Al3P2As [P3m1], +0.75% equibiaxial strain in (10-10) / HSE06@PBE / theoretical direct gap E_g,dir 3.162 eV
ordered Ca0.75Sr0.25 [P6_3/mmc], in the Ba3Sr lattice / PBE+D3 (remark: doubtful) / density of states within about 0.2 eV of the Fermi energy 1.137 states/eV per atom
ordered PtGe0.5Si0.5 [P4/mmm] / WC / density of states within about 0.2 eV of the Fermi energy 0.494 states/eV per atom / average band velocity magnitude at E_F 6.677 10⁵ m/s
Zr3SiO8 [P4/mmm] / DFT (LDA) / cell volume per atom 10 Å^3/atom
CSi3O8 [R3m] / DFT-PBEsol / calculated density 2.047 g/cm3 / average nearest-neighbour interatomic distance 1.500 Å / lattice constant a 5.040 Å / cell parameter along the c axis 24.82 Å / average C-site bond length (4 nearest neighbors) 1.390 Å
WSiGe [P3_212], under uniaxial strain of -1.5% in the [0001] direction / DFT (r2SCAN) (remark: without LO-TO splitting) / top zone-centre optical mode 379 1/cm
titanium aluminum nitride Ti3AlN [Pm-3m], under uniaxial strain of +1.5% in the [110] direction / RPBE / cell volume per atom 14 Å^3/atom
ordered Hf0.5Zr0.5Cl4 [P2], -1.5% equibiaxial strain in (001) / rev-vdW-DF2 / cell volume per atom 26 Å^3/atom
α-GeTe [R3m] / DFT-PBE / lattice constant a 4.224 Å / cell parameter along the c axis 10.93 Å / calculated density 5.907 g/cm3 / average nearest-neighbour interatomic distance 2.849 Å [experimental value: a = 4.17, c = 10.71 Å (rhombohedral), density 6.14 g/cm³]
M'-YTaO4, under uniaxial strain of +1% in the [010] direction / DFT-PBE / longest O bond length in the first coordination shell 2.001 Å / mean lateral strain ε_lat -0.185 %
VPtTe4 [P2/m] / DFT (LDA) (remark: doubtful: it includes the strain energy of another functional's geometry) / formation enthalpy -0.3 eV per atom
BiSbTe3, sheet / DFT (LDA) / VBM depth below vacuum 4.5 eV
InSbS3 [C2/m] / r2SCAN+D3(BJ) / average S-site bond length (first coordination sphere) 2.711 Å
PbBF4I [F-43m] / revPBE / CBM effective mass 1.37 m0
K2NiF4-type Ba2SnO4, -3% equibiaxial strain in (110) / DFT-PBEsol / cell volume per atom 16 Å^3/atom [experimental value: unstrained Ba2SnO4 (I4/mmm): volume 16.17 Å³/atom (diffraction)]
BeZnSeTe [P3m1] / PET-MAD-S 1.6 (machine-learned potential) / lowest zone-centre optic mode frequency (negative when imaginary) 67.42 1/cm